Hf2TiInN (space group P4/mmm), neutral Ti-on-In antisite, 30-atom cell, from the pure elements by PBEsol → defect formation energy 0.02 eV
HfCuGe₂ (space group P4/nmm, no. 129), (101) face, 10.4 Å film by HSE06 → density of states within about 0.2 eV of the Fermi level 0.332 states/eV per atom
Mo₆PtAl (space group P4̄m2, no. 115), neutral Pt-site vacancy (VPt), 32-atom cell, from the pure elements by OFR2 (remark: doubtful: it includes the strain energy of another functional's geometry) → defect formation energy 3.54 eV
ordered Cd₀.₅Zn₀.₅O (space group Cm, no. 8), In dopant on a Cd site (InCd) (site 4 of 4), 1 in 8 by PBEsol → substitution energy -0.93 eV
CeSiO4 (space group I41/amd) by HSE06 → volume 12.5 Å³/atom; vs experiment: volume 12.49 Å³/atom (diffraction)
Ta₄Mo₃ (space group R3m, no. 160) by BEEF-vdW → density of states within about 0.2 eV of the Fermi level 0.834 states/eV per atom
scheelite-type LuVO4 (space group I41/a), Se substituting for O, 12.5% Se by HSE06 → lattice constant c 12.02 Å, mean distance from the doped site to its nearest neighbour 2.270 Å, change in volume per atom 16.33 %
ordered W₀.₈₇₅Mo₀.₁₂₅ (space group R3̄m, no. 166), Nb dopant on a Mo site (NbMo), 1 in 4 by vdW-DF3-opt1 → density of states within about 0.4 eV of the Fermi level 0.538 states/eV per atom